{"formula": "tetragonal Sr2HfTiO6", "sg": "#87", "case": "+3.6% biaxial strain in the (001) plane, other dimensions held", "xc": "PBEsol", "mean distance to the nearest neighbour [Å]": 2.143, "shortest distance from Ti to its first shell of neighbours [Å]": 1.954, "longest distance from Ti to its first shell of neighbours [Å]": 2.024}
{"formula": "GaP", "sg": "P63mc", "case": "at 10 GPa", "xc": "PBE0@PBE", "computed smallest direct gap [eV]": 3.195, "measured": "GaP (wurtzite, P63mc): band gap = 2.13 eV (nanostructure, 4 K)"}
{"formula": "tetragonal Ag6InSn", "sg": "#123", "xc": "MACE-MPA-0 (machine-learned potential)", "formation energy [eV/atom]": -0.03}
{"formula": "HMnO2", "sg": "Pnma", "case": "started as Pnma", "xc": "r2SCAN", "remark": "not the ground state", "largest spin moment on one atom [μB]": 3.780, "energy relative to the P21/c structure [meV/atom]": 2.02}
{"formula": "rhombohedral Al2O3", "sg": "#148", "case": "+0.8% biaxial strain in the (0001) plane", "xc": "PBE0@PBE", "computed band gap [eV]": 8.12, "measured": "unstrained Al2O3 (phase not stated): band gap = 8.8 eV (approximate)"}
{"formula": "ZrMoMn2Ru4", "sg": "R-3m", "case": "+1.5% biaxial strain in the (0001) plane, other dimensions held", "xc": "PET-OMat-S (machine-learned potential)", "energy relative to the unstrained cell [meV/atom]": 9.948, "mean in-plane stress, positive in tension [GPa]": 6.837}
{"formula": "MgGeO3", "sg": "R32", "xc": "r2SCAN", "remark": "doubtful", "hole mass (harmonic mean over directions) [m_e]": 2.569}
{"formula": "monoclinic CdZnSi2O6", "sg": "#15", "xc": "SevenNet-0 (machine-learned potential)", "lowest optical phonon at the zone centre (negative if imaginary) [cm⁻¹]": 61.37}
{"formula": "hexagonal ZrBeSi", "sg": "#194", "case": "-3% biaxial strain in the (11-20) plane", "xc": "LDA", "volume [Å³/atom]": 13.3}
{"formula": "hexagonal GaB5N6", "sg": "#189", "xc": "LDA", "mean electron effective mass [m_e]": 0.96}
{"formula": "monoclinic GeSiO4", "sg": "#5", "case": "-1.5% uniaxial strain along [001], other dimensions held", "xc": "PBEsol", "hole mass (harmonic mean over directions) [m_e]": 4.211}
{"formula": "ScTaO4", "sg": "I-4m2", "xc": "GW (G0W0@PBE)", "computed smallest direct gap [eV]": 4.545}
{"formula": "monoclinic Si5GeN8", "sg": "#9", "case": "+4.5% shear strain between [001] and [010]", "xc": "GFN1-xTB (tight binding)", "mean electron effective mass [m_e]": 1.17}
{"formula": "WSSe", "case": "2D form", "xc": "GFN1-xTB (tight binding)", "computed smallest direct gap [eV]": 2.126}
{"formula": "rhombohedral Ga2Al3N5", "sg": "#160", "case": "+4.5% shear strain between [11-20] and [1-100]", "xc": "PBEsol", "mean distance to the nearest neighbour [Å]": 1.896, "shortest distance from Al to its first shell of neighbours [Å]": 1.887, "longest distance from Al to its first shell of neighbours [Å]": 1.925}
{"formula": "trigonal Ge2SbGaTe5", "sg": "#156", "xc": "rev-vdW-DF2", "volume [Å³/atom]": 28.4}